monoclinic Mg2Zr [C2/m]
functional: r2SCAN
states at the Fermi level: 0.65 per eV per atom

cubic Mg2Ni6BC [Fm-3m]
functional: r2SCAN
states at the Fermi level: 0.81 per eV per atom

monoclinic platinum pentafluoride (PtF5) [C2/c]
functional: r2SCAN+rVV10
Neel temperature: 13 K
mean field temperature: 19 K
Curie Weiss temperature: -1.4 K
magnon bandwidth: 14 meV
fastest magnon speed: 3.8 km/s
slowest magnon speed: 1.6 km/s

BaTeCl6 [C2/m]
functional: r2SCAN+rVV10 shifted to the HSE06 gap
onset of direct absorption at 1 per μm: 2.81 eV
calculated onset above band gap: 0.13 eV
onset of direct absorption at 10 per μm: 2.97 eV
direct absorption at 589 nm: 0.00 per μm
efficiency of an ideal solar cell 0.5 μm thick by direct absorption: 6.6 %

Y2Cl3 [C2/m]
functional: r2SCAN+rVV10
distance to the next valence band: 0.24 eV

Ta2Ru5B2P [P4/mbm]
functional: r2SCAN
states at the Fermi level per eV per atom of its element (Ta 5d): 0.38
states at the Fermi level per eV per atom of its element (Ru 4d): 0.21
states at the Fermi level per eV per atom of its element (B 2p): 0.060
states at the Fermi level per eV per atom of its element (P 3p): 0.082

Li2Ag3PuO6 [C2/m]
functional: r2SCAN
volume: 13 Å³ per atom

tetragonal HfZr3Pd12 [P4/mmm]
functional: r2SCAN
mean Bader charge (Hf): 1.85 e
mean Bader charge (Zr): 1.81 e
mean Bader charge (Pd): -0.61 e

nissonite (Cu2Mg2(PO4)2(OH)2·5H2O)
functional: r2SCAN+rVV10
shear modulus: 32.1 GPa
Young's modulus: 84.1 GPa
Poisson ratio: 0.31
density: 2.85 g/cm³
hydrostatic bulk modulus: 72.6 GPa
universal anisotropy index: 0.53
experiment: density 2.73 g/cm³ (nissonite)

triclinic AgCu3F7 [P-1]
functional: HSE06
calculated least direct gap: 3.47 eV

tetragonal Sr3Rh2O7 [I4/mmm]
functional: HSE06
calculated band gap: 0.0 eV

Ag3Au [Pmmm]
functional: r2SCAN
wavelength (dip in reflectance): 410 nm
reflectance (dip in reflectance): 29 %

monoclinic C14H12O4S [Cc]
functional: r2SCAN+rVV10
mean electron mass: 10.00 electron masses

ZnZr8N4 [I4/m]
functional: r2SCAN
remark: metallic, and in good metals electrons carry most of the heat
bulk over shear modulus: 2.07
longitudinal sound speed: 5.97 km/s
transverse sound speed: 3.24 km/s
mean sound speed: 3.61 km/s
Debye temperature: 425 K
minimum lattice thermal conductivity: 1.1 W/(m K)

monoclinic V3(P2O7)2 [P21/c]
functional: r2SCAN+U
largest spin moment within a sphere: 1.95 μB
mean spin splitting in the top 1 eV of filled states: 0.001 eV
mean spin splitting in the bottom 1 eV of empty states: 0.002 eV
best other order less best altermagnet: 2.1 meV per magnetic atom

trigonal Th2PuSe3 [P-3m1]
functional: r2SCAN+rVV10
volume: 26 Å³ per atom

monoclinic HfZrIr2Sb2 [Pm]
functional: r2SCAN
energy above hull: 0.0 meV/atom
cohesive energy: 6.31 eV/atom
density: 11.84 g/cm³
formation energy with spin-orbit coupling: -1.067 eV/atom

TlSc(SO4)2 [C2/m]
functional: r2SCAN
mean electron mass: 3.60 electron masses

fluorite-type cobalt(II) fluoride
functional: r2SCAN+U
largest spin moment within a sphere: 2.71 μB
experiment: CoF2 (rutile, P42/mnm): ordered moment 2.57 μB (powder, for Co, neutron diffraction)

Sc2In3Al [Cmmm]
functional: r2SCAN
mean Bader charge (Sc): 1.34 e
mean Bader charge (In): -0.81 e
mean Bader charge (Al): -0.26 e

ScPt5B [P4/mmm]
functional: r2SCAN
unscreened plasma energy of free electrons: 5.27 eV
least unscreened plasma energy over polarisations: 5.18 eV
lowest plasmon: 23.88 eV
sunlight absorbed by an opaque piece: 44 %
daylight through a 10 nm film: 17 %
width of hyperbolic range: 0.00 eV

tetragonal Sr2CaPd4Sn3 [P-4m2]
functional: r2SCAN
states at the Fermi level: 0.56 per eV per atom

orthorhombic CoZnSn [Pnma]
functional: r2SCAN
volume: 17 Å³ per atom

tetragonal Cu4Te2SeS [I-42m]
functional: r2SCAN
field gradient Vzz (Se): 7.50 ×10²¹ V/m²
field gradient's asymmetry (Se): 0.00
field gradient Vzz (S): 2.05 ×10²¹ V/m²
field gradient's asymmetry (S): 0.00
quadrupole coupling size (S): 3.44 MHz
highest NQR line (S): 1.72 MHz

tetragonal La2AgAl3Ge4 [P-4m2]
functional: r2SCAN
reflectance (450 nm): 61 %
reflectance (550 nm): 59 %
reflectance (633 nm): 60 %
reflectance (650 nm): 60 %

V3Te2Se2 [C2/m]
functional: r2SCAN
states at Fermi level with spin-orbit coupling: 0.15 per eV per atom

Pt2CrS6 [C2/m]
functional: r2SCAN+rVV10
remark: metallic, and in good metals electrons carry most of the heat
bulk over shear modulus: 3.05
longitudinal sound speed: 3.53 km/s
transverse sound speed: 1.69 km/s
mean sound speed: 1.90 km/s
Debye temperature: 212 K
minimum lattice thermal conductivity: 0.54 W/(m K)

La2IrSi3 [Fmmm]
functional: r2SCAN
calculated band gap with spin-orbit coupling: 0.00 eV

PtCuZn2 [I4/mmm]
functional: r2SCAN
states at the Fermi level: 0.29 per eV per atom

hexagonal HfTi2B6 [P6/mmm]
functional: r2SCAN
absorption of a small sphere in water (400 to 700 nm): 15 μm²/μm³
absorption of a small sphere in water (700 to 1350 nm): 4.4 μm²/μm³

Hf3ZrBN3 [Pm-3m]
functional: r2SCAN
states at Fermi level with spin-orbit coupling: 0.27 per eV per atom
cohesive energy with spin-orbit coupling: 7.20 eV/atom

tetragonal LaScO2S [P4mm]
functional: r2SCAN with spin–orbit coupling
valence spin splitting: 0.00 meV
conduction spin splitting: 0.00 meV